SOGGA run on orthorhombic HfScZr₆ (Amm2, no. 38), neutral Sc-on-Zr antisite (ScZr) (site 2 of 4), periodic cell with 32 atoms finished: density of states within about 0.4 eV of the Fermi level = 1.022 states/eV per atom
WC run on hexagonal CuGeTi (112̄0) (P6₃mc, no. 186), film 8.1 angstroms in thickness finished: work function = 4.33 eV
DFT-LDA run on cubic BeO (110) (F4̄3m, no. 216), film 10.8 angstroms in thickness finished: electron affinity = 1.63 eV [measured: BeO (P63mc): electron affinity 1.5 eV]
HSE06 hybrid DFT run on monoclinic Ba₄BiSb₃Zn₂ (Cm, no. 8) finished: mean distance from Bi to its 2 nearest neighbours = 3.073 Å, mean distance from Sb to its 2 nearest neighbours = 2.859 Å
GGA-PBEsol run on hexagonal Rh₂YZn₃ (P6/mmm, no. 191), substitutional Li impurity at the Zn site (LiZn), 1 out of 18 finished: density of states within about 0.4 eV of the Fermi level = 0.654 states/eV per atom
DFT-LDA run on PdCuZnAl (P4mm) finished: density of states within about 0.2 eV of the Fermi level = 0.279 states/eV per atom, mean Fermi velocity = 10.50 10⁵ m/s
HISS run on tetragonal Ni₂Y₃Zn (101) (P4/mmm, no. 123), film 6.5 angstroms in thickness finished: work function = 3.49 eV
HISS run on Lu2Si2O7 (P21/m), P substituting for O (site 5 of 5), 1 in 28 (remark: doubtful) finished: computed widest gap near the Fermi level = 2.398 eV [measured: undoped Lu2Si2O7 (C2/m): optical gap 7.15 eV (10 K, exciton peak in synchrotron VUV luminescence excitation)]
AM05 run on tetragonal CuPdV₂ (P4/mmm, no. 123), neutral vacant Cu site (Va_Cu), relative to the pure elements, supercell of 32 atoms (remark: doubtful: it includes the strain energy of another functional's geometry) finished: formation energy = 2.25 eV
r2SCAN+SOC run on anti-ThCr2Si2-type BiLa₂O₂, substitutional Lu impurity at the Bi site (LuBi), 1 out of 5 (remark: doubtful: a missing or small moment may come from starting with too little spin, or none) finished: density of states within about 0.4 eV of the Fermi level = 0.175 states/eV per atom
HSE06 hybrid DFT run on tetragonal Hf₂Pt₃ (001) (I4/mmm, no. 139), film 7.3 angstroms in thickness (remark: doubtful: it includes the strain energy of another functional's geometry) finished: surface energy = 2.20 J/m²
SevenNet-l3i5 (machine-learned potential) run on tetragonal CoPt₂Zr (I4/mmm, no. 139) finished: volume = 15.8 Å³ per atom